Q: What does HSE06 give for the F_O defect in Ag1 O2 Rb1 [No. 47] (1 in 16)?
A: The a-axis length is 3.054 Å, the lattice constant b is 3.862 Å, the unit-cell edge length c is 6.049 Å, the average distance from the impurity site to the 2 nearest atoms is 2.201 Å and the relative change in volume per atom is 0.981 %.

Task: estimate the RPA@PBEsol result for VCu2Ni [I-4m2] (remark: doubtful: it includes the strain energy of another functional's geometry).
Answer: formation energy referenced to the I4/mmm phases of VNi3 and VCu3 31.62 meV atom⁻¹

Q: What does SOGGA give for a neutral Se-on-Te antisite in MgCd2Se2Te [P3m1] (24-atom cell, from the pure elements)?
A: The energy of formation is -0.5 eV.

Task: estimate the HISS+SOC result for the (010) surface of LaInPo2 [Amm2] (8.9 Å film).
Answer: computed bandgap 0.9 eV

Q: What does PBEsol give for In substituting for Sn in SnGe2 [I41/amd] (1 in 10)?
A: The substitution energy E_sub is 0.3 eV.

Q: What does PET-OMat-S (machine-learned potential) give for Ga1 In1 Se2 [No. 2]?
A: The average volume per atom is 29 A^3/atom.

Q: What does r²SCAN give for the Ru_Fe defect (site 2 of 2) in Fe1 Li1 O3 [No. 1] (1 in 6) (remark: not the ground state)?
A: The net magnetic moment of the simulation cell (spin only) is 16 Bohr magnetons and the maximum spin magnetic moment on a single atom is 2.268 Bohr magnetons.

Q: What does PBEsol give for Ag1 Cu2 Hf2 Pd1 [No. 139]?
A: The E_f is -0.3 eV/atom.

Task: estimate the HISS result for Ca1 Nb1 O6 Sr2 [No. 14].
Answer: electronic DOS in a window of about ±0.4 eV centered on the Fermi energy 0.507 states/eV per atom

Q: What does r²SCAN give for a (001)-oriented slab of Ta2 W1 (about 10 Å thick, with V for the outermost Ta)?
A: The magnetization M is 0.4 μB/atom.

Q: What does LDA give for La1 O6 Ru2 Sc1 [No. 146]?
A: The magnetization M is 0.2 μB/atom.

Task: estimate the HSE06 result for the Ti_Nb defect in Mo1 Nb2 Zn1 [No. 123] (1 in 16).
Answer: electronic DOS in a window of about ±0.4 eV centered on the Fermi energy 0.409 states/eV per atom

Task: estimate the PBEsol result for a neutral Sr interstitial in Sr5Ag3 [Fmmm] (32-atom cell, Sr-rich).
Answer: energy of formation 1.6 eV

Task: estimate the PBEsol result for Ca1 Ir1 O4 [No. 15].
Answer: average volume per atom 14 A^3/atom

Q: What does r²SCAN give for Cd substituting for Al in Ag4Cu3Al [P3m1] (1 in 4)?
A: The substitution energy E_sub is 0.5 eV.

Task: estimate the LDA result for Au1 Ge1 Zr4 [No. 124].
Answer: electronic DOS in a window of about ±0.4 eV centered on the Fermi energy 1.019 states/eV per atom

Task: estimate the SCAN+rVV10 result for a neutral V-on-Sb antisite in Ti6VSb2 [P-62m] (27-atom cell, from the pure elements) (remark: doubtful: it includes the strain energy of another functional's geometry).
Answer: energy of formation 2.7 eV

Q: What does PBEsol+D3(BJ) give for the (11-20) surface of LaAuAsH [P3m1] (13.0 Å film) (remark: doubtful: it includes the strain energy of another functional's geometry)?
A: The surface energy is 1.5 J/m².

Task: estimate the r²SCAN+rVV10 result for vanadium on the sulfur site in sulfur trioxide [No. 14] (1 in 8).
Answer: substitution energy E_sub -2.5 eV

Task: estimate the HSE06 result for a neutral Sc vacancy (site 4 of 5) in Sc12GaAl3 [P4/mmm] (32-atom cell, from the pure elements) (remark: doubtful: it includes the strain energy of another functional's geometry).
Answer: energy of formation 1.1 eV

Q: What does HSEsol give for the (010) facet of Co1 In2 [No. 70] (4.7 Å film)?
A: The magnetization M is 0.5 μB/atom.

Q: What does HSE06 give for the (0001) facet of Ge1 Ni1 O3 [No. 148] (13.6 Å film)?
A: The valence band maximum below the vacuum level is 6.5 eV.

Task: estimate the HSE06 result for Ir1 Mn3 Si1 [No. 198].
Answer: electronic DOS in a window of about ±0.4 eV centered on the Fermi energy 0.320 states/eV per atom, spin polarization P close to the Fermi level -16.46 % and maximum spin magnetic moment on a single atom 3.884 Bohr magnetons
In experiments on it, the ordered moment is 2.92 μB (for Mn, 5 K, powder neutron diffraction).

Task: estimate the HSE06 result for a (100)-oriented slab of Sc1 Sn1 Sr1 (about 7 Å thick (on the ordered crystal's own axes)).
Answer: computed bandgap 0.0 eV